Within GLLB-SC, MoO3-II (space group P2_1/m) is found to have a computed band gap of 3.34 eV. Measurements on MoO3 (Pnma) find an optical gap of 3.05 eV (direct edge, optical spectra).

The (10-10) surface of InTe (space group P63/mmc) (7.5 Å film) was studied in DFT (LDA), where its computed band gap equals 0.00 eV. In experiments on bulk InTe (I4/mcm), the band gap is 0.22 eV (polycrystal, optical absorption).

Within DFT-PBE, Mg2CdZn3O6 (space group C2) is found to have a longitudinal speed of sound in a polycrystal of 5.857 km/s, a transverse speed of sound in a polycrystal of 2.782 km/s and an elastic Debye temperature of 397.1 K.

a (010)-oriented CoNiGe2 surface (space group Pmc2_1) (5.9 Å film) was studied in PET-MAD-S 1.6 (machine-learned potential), where its surface energy equals 2.08 J/m².

A neutral antimony-on-tin antisite defect (SbSn) (site 3 of 3) in Ag10Cu2Sn3Sb (space group Pm) (32-atom cell, from the pure elements) was studied in DFT-PBEsol, where its formation energy equals 0.26 eV.

Within MACE-MPA-0 (machine-learned potential), a neutral aluminum vacancy (VAl) (next to 12 Al) in GaAl6 (space group C2/m) (35-atom cell, Al-rich) is found to have a formation energy of 0.67 eV.

Within PET-OMat-S+D3(BJ) (machine-learned potential), a neutral copper interstitial defect (Cu_i) in trigonal Se (space group P3_221) (27-atom cell, from the pure elements) is found to have a formation energy of 0.84 eV.

A neutral bromine vacancy (VBr) in tetragonal BiOBr (24-atom cell, from the pure elements) was studied in rev-vdW-DF2, where its formation energy equals 3.18 eV.

ordered InAs0.4Sb0.6 (space group R3m) was studied in PET-OMat-S (machine-learned potential), where its lowest optical phonon at the zone centre (negative if imaginary) equals 21.51 cm⁻¹.

Within DFT-PBE, CsMgBr3 (space group P63/mmc) is found to have a density of 3.766 g/cm³, a mean distance to the nearest neighbour of 2.939 Å, a lattice constant a of 7.816 Å, a lattice constant c of 6.616 Å and a mean distance from Mg to its 8 nearest neighbours of 2.850 Å.

A neutral nickel-on-zirconium antisite defect (NiZr) in Zr3Ni3Sb4 (space group I-43d) (40-atom cell, from the pure elements) was studied in MACE-MPA-0 (machine-learned potential), where its formation energy equals 2.59 eV.

a (100)-oriented ordered W0.5Mo0.5 surface (space group C2/m) (8.9 Å film) was studied in PET-MAD-S 1.6 (machine-learned potential), where its surface energy equals 3.25 J/m².